Computed values

[r2SCAN] InV2O4 [I4_1/amd, no. 141]: bulk modulus = 183 GPa
[the study of adsorption in HSE06+D4 (starting from r²SCAN's structures)] wollastonite-type calcium metagermanate, (1 0 0)-oriented surface, slab: large: adsorption energy of OH by HSE06+D4 = 2.11 eV
[HSE06] BeGaSiN3 [P2_1, no. 4]: computed least direct gap = 5.64 eV, computed band gap with spin-orbit coupling = 5.64 eV, density = 4.44 g/cm³, energy above competing phases = 44 meV/atom
[HSE06] 3R-copper aluminum dioxide: volume = 10.0 Å³/atom [experimental value: volume 10.04 Å³/atom (diffraction)]